Calculated properties

Within r2SCAN, the Ga8 Ge1 O14 (0 0 1) surface [Pmc2_1] (remark: may be polar) is found to have a surface energy σ of 1.15 J m-2.

Within r2SCAN, orthorhombic strontium cerate is found to have a heat of formation of -3.43 eV atom⁻¹. Measurements on it find a formation enthalpy of -1687 kJ/mol (298.15 K, solution calorimetry in HCl + KI).

Cu2 K2 S4 Th1 [C2/m] was studied in r2SCAN+rVV10, where its bulk elastic modulus equals 45 GPa.

Within a calculation of the electrons' pair interaction (RPA screening on LDA's bands, with Morel-Anderson retardation), K2Ba2Pt [R-3m] is found to have a renormalized Coulomb parameter μ* at a phonon frequency of 25 meV of 0.11.

Within r2SCAN, Al1 Ca1 Ge2 [P-3m1] is found to have a width of the energy window where the principal components of Re ε differ in sign of 0.00 eV, a C* (CIE L*C*h) of 3, a CIE L* of 73.6, a redness (a*) of 0.00, a b* component in CIE L*a*b* color space of -3 and a lowest of the three principal plasma energies of 1.22 eV.

Within DD-RSH-CAM with spin-orbit coupling, La2Zr2O5Se2 [I4/mmm] is found to have a calculated lowest direct band-to-band transition energy minus band gap in DD-RSH-CAM of 0.00 eV.

Within r2SCAN+rVV10, the O4 S1 Te1 (0 0 1) surface [Cc] is found to have a surface energy σ of 0.69 J m-2.

Within r2SCAN, S5 Se1 Zr2 [Pm] is found to have a clamped-ion permittivity ε_∞ computed with the r2SCAN functional of 7.26.

Br1 La1 Se1 [P2_1/c] was studied in r2SCAN+rVV10, where its heat of formation equals -2.31 eV atom⁻¹.

Er5 Si3 [P6_3/mcm] was studied in r2SCAN, where its ρ equals 8.12 g/cm3, its E_compound − E_competing phases equals -57 meV per atom and its N(E_F) equals 0.47 per eV per atom. In experiments on Er5 Si3 (P63/mcm), the density is 8.267 g/cm³ (X-ray).

C2 Hf1 Nb1 [R-3m] was studied in the bands' velocities (r2SCAN, with PBEsol's spin-orbit correction), where its unscreened plasma frequency (r2SCAN, spin-orbit corrected where applicable) equals 5.83 eV.

Ag2 S4 Si1 Zn1 [Pc] was studied in r2SCAN+rVV10, where its shear modulus μ equals 19 GPa and its modulus of elasticity in tension equals 53 GPa.

Within HSEsol, Al1 Cu2 Ga1 Te4 [I-4] is found to have a calculated minimum vertical gap between the valence and conduction bands of 1.72 eV, a calculated band gap with SOC of 1.39 eV, a ρ of 5.70 g/cm3 and an E_compound − E_competing phases of 1 meV per atom. Measurements on Al1 Cu2 Ga1 Te4 (alloy, I-42d) find a band gap of 1.45 eV (nanostructure) and a band gap of 1.42 eV (nanostructure).

Within r2SCAN, Au2 Pd1 Y1 [Pmmn] is found to have a shear modulus μ of 41 GPa and a modulus of elasticity in tension of 111 GPa.

the Ca3 O7 Zr2 (0 1 0) surface [Cmc2_1] was studied in r2SCAN, where its surface energy σ equals 1.20 J m-2.

Within r2SCAN, Cu2CdSiS4 [I-42m] is found to have a ρ of 4.31 g/cm3, an E_compound − E_competing phases of -16 meV per atom and an E_coh of 3.80 eV atom⁻¹. When Cu2CdSiS4 (orthorhombic, Pmn21) is measured, the density is 4.27 g/cm³ (X-ray density).

Within r2SCAN, the (1 0 2) surface of N-melilite (Y2Si3O3N4) is found to have a surface energy σ of 1.83 J m-2.

Ag3 Au2 Sn1 [R32] was studied in r2SCAN, where its bulk elastic modulus equals 108 GPa.

Within rev-vdW-DF2, PdTeBrCl [P-1] is found to have a ρ of 5.79 g/cm3 and an E_compound − E_competing phases of -6 meV per atom.

Within PBEsol, rock-salt ScS [Fm-3m] is found to have a V/N of 17.0 Å3/atom. Experimentally, ScS (Fm-3m) has a volume of 17.23 Å³/atom (diffraction).

Within HSE06, Ag2CdSiTeS3 [Cm] is found to have a V/N of 24.5 Å3/atom.

Within GW (G0W0 from r2SCAN), Ba(BF4)2 (barium tetrafluoroborate) [C2/m] (start: r²SCAN) is found to have a calculated energy band gap of 13.53 eV.

Within r2SCAN, Cd2 O3 Sr1 [Immm] is found to have a magnetization M of 0.00 Bohr magnetons per atom.

Within r2SCAN+U, Cr1 Ga1 Mg1 O4 [P4_122] is found to have a maximum local magnetic moment of 2.42 μB, a net magnetization of 0.00 T and an energy gain of the FM state over the most stable alternative spin configuration of -17 meV per magnetic atom.

Within r2SCAN, F8 Li2 Zn3 [P4_332] is found to have a V/N of 11.4 Å3/atom.

Within PBEsol, with HSE06's band energies, CaP (calcium monophosphide) [P-62m] is found to have an acoustic phonon contribution to electron resistivity (to the nearest 5%) of 10 %, an electron transport lifetime τ_tr of 17 fs, a μ_n from full matrix elements, maximum over axes of 240 cm2/V·s, a magnitude of the Seebeck coefficient at an electron concentration of 10¹⁸ cm⁻³ in that model of 390 uV/K, a HSE06 electron DOS effective mass of 0.70 m_0 and an acoustic-phonon contribution to the hole resistivity, to the nearest 5% of 0.00 %.

Within G0W0 with spin-orbit coupling, Cs1 F1 I2 [P4/mmm] is found to have a calculated energy band gap of 3.09 eV.

The (1 1 0) surface of TiSb2 (titanium diantimonide) [I4/mcm] was studied in r2SCAN, where its surface energy σ equals 0.96 J m-2.

Al2 Mo3 Nb3 [R32] was studied in r2SCAN, where its shear modulus μ equals 92 GPa and its modulus of elasticity in tension equals 240 GPa.

Within r2SCAN+rVV10, the In2 S2 Te1 (1 1 0) surface [I4_1md] is found to have a surface energy σ of 0.49 J m-2.

Cu6 O8 Ti1 [I422] was studied in r2SCAN+U, where its shear modulus μ equals 40 GPa and its modulus of elasticity in tension equals 111 GPa.

Within r2SCAN, La1 O4 Y1 [Cm] is found to have a max. k_t² of 0.5 %, a piezoelectric charge coefficient d_33 along the direction of its maximum of 4.2 pC/N, a maximum longitudinal piezoelectric stress coefficient of 0.37 C/m2, a largest transverse piezoelectric stress coefficient e31,f of a film clamped in plane of 0.42 C/m2, a highest longitudinal piezoelectric g constant of 30.4 mV m/N and a maximum energy harvesting figure of merit e31,f²/ε of 1.3 GPa.